Calculated properties

r2SCAN meta-GGA run on rhombohedral In₂AlN₃ (#146) finished: a-axis length = 5.868 Å, cell parameter along the c axis = 16.54 Å
AM05 run on ZrSnTeS₃, Bi_{S} (site 1 of 3) in a sheet, 1-in-18 replacement (remark: doubtful: it includes the strain energy of another functional's geometry) finished: substitution energy E_sub = 2.39 eV
r2SCAN meta-GGA run on tetragonal LiCaN (#131), V_{Ca}[0], 24-site supercell (remark: doubtful) finished: total spin magnetic moment of the cell = 2 Bohr magnetons
r2SCAN meta-GGA run on rhombohedral WSn₃S₄Se₄ (#160), V_{Sn}[0], 48-site supercell finished: N(E) within ~0.4 eV of EF = 0.304 states/eV per atom
r²SCANh run on triclinic RuSi₄P₄ (#1) finished: theoretical largest Eg near the Fermi energy = 2.238 eV, theoretical electronic gap between occupied and empty levels = 2.238 eV [experiment: band gap = 1.9 eV (powder, diffuse reflectance)]
r2SCAN meta-GGA run on orthorhombic Sc₅As₄Se (#71) finished: N(E) within ~0.4 eV of EF = 0.223 states/eV per atom
r2SCAN meta-GGA run on monoclinic Ba₄Ag₂O (#11), (010) facet, 11.7 Å thin film finished: N(E) within ~0.2 eV of EF = 0.709 states/eV per atom
DFT (PBEsol) run on tetragonal HfPdCu (#107) finished: bulk modulus K = 168 GPa